Simulation summary

Calculations on NbBiAlLiO$_6$ (space group Pm) with HSE06@PBE yield a calculated smallest direct gap of 4.787 eV.
Calculations on ordered W$_{0.25}$Mo$_{0.75}$Te$_2$ (space group Imm2) (biaxial ε$_∥$ = -1.2%, (001) plane) with optB88-vdW yield a calculated band gap of 0.68 eV.
Experiment gives BP (cubic, F-43m) a density of 2.97 g/cm³ (theoretical density). With rev-vdW-DF2, we obtain for BP (space group P6$_3$/mmc) a lattice constant a of 3.210 Å, a lattice constant c of 7.101 Å, a density of 2.190 g/cm³ and a mean distance to the nearest neighbour of 1.853 Å.
Calculations on PtPdSi2 (space group Pmc21) (+2% biaxial strain in the (001) plane) with DFT-PBEsol yield a longest distance from Pt to its first shell of neighbours of 2.961 Å and a strain normal to the (001) plane of -1.661 %.
Calculations on Fe$_2$Sr$_3$O$_5$Br$_2$ (space group I4/mmm) (+1.5% biaxial strain in (001), no Poisson relaxation) with PBE+D3(BJ) (remark: not the ground state) yield a mean distance to the nearest neighbour of 2.322 Å, a shortest distance from Sr to its first shell of neighbours of 2.544 Å and a longest distance from Sr to its first shell of neighbours of 2.877 Å.
With DFT-PBEsol, we obtain for K2CaC2O6 (space group R-3m) (+3% uniaxial strain along [1-100]) a mean electron mass of 1.11 m_e.
Calculations on Al$_3$As$_2$Sb (space group Imm2) with DFT-PBEsol yield a volume of 24.9 Å³/atom.
Calculations on ordered PbS$_{0.5}$Se$_{0.5}$ (space group P4/mmm) (biaxial ε$_∥$ = +2.4%, (110) plane) with DFT (LDA) yield a volume of 27.4 Å³/atom.
When Cu (Fm-3m) is measured, the C44 is 75.4 GPa (single crystal, 298 K, adiabatic), the Poisson's ratio is 0.35 (298 K), the longitudinal speed of sound is 5010 m/s (298 K, rolled), the transverse speed of sound is 2.26 km/s (polycrystal, 293 K) and the Debye temperature is 340 K (fcc). Calculations on Cu (space group Fm$\bar{3}$m) with DFT-PBE yield an elastic constant C44 of 81.03 GPa, a Poisson's ratio (Hill average) of 0.333, a longitudinal speed of sound in a polycrystal of 4.854 km/s, a transverse speed of sound in a polycrystal of 2.429 km/s and an elastic Debye temperature of 355.2 K.
Calculations on ErHfC4 (space group Pmmm) with DFT-PBEsol yield a longest distance from Hf to its first shell of neighbours of 2.392 Å.
Calculations on Pt3PdSi4 (space group Pm) (+2% biaxial strain in the (010) plane) with MACE-MPA-0 (machine-learned potential) yield an energy relative to the unstrained cell of 8.182 meV/atom and a mean in-plane stress, positive in tension of 4.262 GPa.
With PBE+D3(BJ), we obtain for ordered In$_{1.5}$Ga$_{0.5}$O$_3$ (space group R3) (shear strain of +3.38% between the [0001] and [11$\bar{2}$0] directions) (remark: doubtful) a hole mass (harmonic mean over directions) of 1.704 m_e.